DFT results

3R-MoSSe in R3m | GW (G0W0@PBE) | theoretical band gap 0.97 eV [experiment: MoSSe (Janus 1H monolayer, P3m1): optical gap 1.75 eV (monolayer, 77 K, photoluminescence)]
rock-salt zirconium mononitride | TPSS | theoretical band gap 0.00 eV [experiment: band gap 0 eV (a metal, no gap)]
CdHgSSe in R3m, +2.4% uniaxial strain along [0001], other dimensions held | HSEsol | theoretical band gap 0.60 eV
HfPtS4 in P2/m | GW (G0W0@PBE) | theoretical band gap 1.40 eV